Simulation summary

With HSEsol, we obtain for malayaite (CaSnSiO₅) an energy of formation of -2.68 eV per atom.
Calculations on Co₂VGa (Fm3̄m) with r2SCAN+D3 yield an energy of formation of -0.34 eV per atom. When Co2VGa (Fm-3m) is measured, the formation enthalpy is -113.6 kJ/mol (powder, 298 K, high-temperature direct synthesis calorimetry).
With r2SCAN+D4, we obtain for KTA (KTiO(AsO₄)) an energy of formation of -2.38 eV per atom.
With MS2, we obtain for calcite (CaCO₃) an energy of formation of -2.30 eV per atom. Measurements on CaCO3 (R-3c) find a formation enthalpy of -1207 kJ/mol (marble (calcite), 298 K).
With LAK, we obtain for β-KBH₄ an energy of formation of -0.50 eV per atom. When KBH4 (cubic, Fm-3m) is measured, the formation enthalpy is -227 kJ/mol, or -0.392 eV/atom.
With r2SCANh, we obtain for LiYbW₂O₈ (P2/c) an energy of formation of -2.67 eV per atom.
With revPBE+D3, we obtain for NaVSi₂O₆ pyroxene an energy of formation of -2.48 eV per atom.
With revPBE, we obtain for diopside (CaMgSi₂O₆) an energy of formation of -2.76 eV per atom. Measurements on it find a formation enthalpy of -3203 kJ/mol (C2/c, 298 K).